Calculated properties

Formula  Symmetry  System  Method  Remark  Result  lab value
Au3CuInBi  P3m1  -  DFT (PBEsol)  -  V/N 20 Å^3/atom  -
Cd3Mg2SSe4  R3m  -  DFT (PBEsol)  -  V/N 27 Å^3/atom  -
Pt2P  P4/mmm  -  MACE-MPA-0 (machine-learned potential)  -  V/N 16 Å^3/atom  -
TiMnO3-II  -  under biaxial strain of -2.4% in the (0001) plane, other dimensions fixed  DFT-LDA  -  maximum local spin moment 4.455 μB  unstrained TiMnO3 (R3c): ordered moment 3.9 μB (for Mn, 2 K, neutron diffraction)
Ce3LuTe2SeS  Pm  -  DFT (PBEsol)  -  ρ_calc 7.724 g/cm³; avg. NN distance r_NN 2.835 Å; a-axis length 7.183 Å; lattice constant b 4.115 Å; lattice parameter c 7.388 Å; lattice parameter β (conventional cell) 108.8 °  -
Fe3Pd2Ni  C2/m  at 9 GPa  DFT (PBEsol)  -  a-axis length 12.66 Å; lattice constant b 2.571 Å; lattice parameter c 4.445 Å; ρ_calc 10.13 g/cm³; avg. NN distance r_NN 2.502 Å; average distance from the Pd site to its 12 nearest neighbors 2.583 Å  -
MgZnGaAl2  I4mm  -  DFT (PBEsol)  -  V/N 18 Å^3/atom  -
Sb7PS12  Pm  -  HSE06+D3  -  theoretical minimum direct band gap 1.593 eV  -
YCu2Sn2  P4/nmm  (001) biaxial strain, ε = +2%  DFT (PBEsol)  -  average in-plane normal stress (+ tensile, − compressive) 2.069 GPa  -
Sn3Ge3Se5Te  P4mm  -  SCAN  -  theoretical minimum direct band gap 0.450 eV  -
MgCdSn4O6  Pm  +2% biaxial strain in the (001) plane  HSE06+D3(BJ)  -  theoretical E_gap 1.0 eV  -
Mn3Si  Fm-3m  +0.5% uniaxial strain along [111]  DFT-LDA  -  density of electronic states g(E) within roughly 0.2 eV on either side of the Fermi level 1.220 states/eV per atom; average v_F 1.721 10⁵ m/s; electron spin polarization in an energy window around E_F 46.19 %; maximum local spin moment 1.629 μB; E_strained − E_unstrained 0.305 meV/atom; uniaxial stress σ (positive in tension) 1.769 GPa  unstrained Mn3Si (DO3, Fm-3m): ordered moment 0.19 μB (for Mn, A,C site)
Mo3Pt4Co  Cmm2  -  DFT (PBEsol)  -  bulk modulus B_0 283 GPa  -
ScHf2NbO8  I-4m2  -  BLYP  -  m_e* 1.08 mₑ  -
SnTe2  R-3m  -  hybrid DFT (HSE06)  doubtful: it includes the strain energy of another functional's geometry  total energy with respect to the pyrite-type structure 13.43 meV/atom  -
Fe6SnSi  R-3m  -  DFT (PBEsol)  -  density of electronic states g(E) within roughly 0.2 eV on either side of the Fermi level 0.727 states/eV per atom; electron spin polarization in an energy window around E_F -16.04 %; maximum local spin moment 2.491 μB; E_MAE (easy axis > 0) 0.027 meV/atom; magnetocrystalline anisotropy energy density (positive for an easy axis) 0.367 MJ/m³; M_orb for the most magnetic atomic species 0.035 μB  -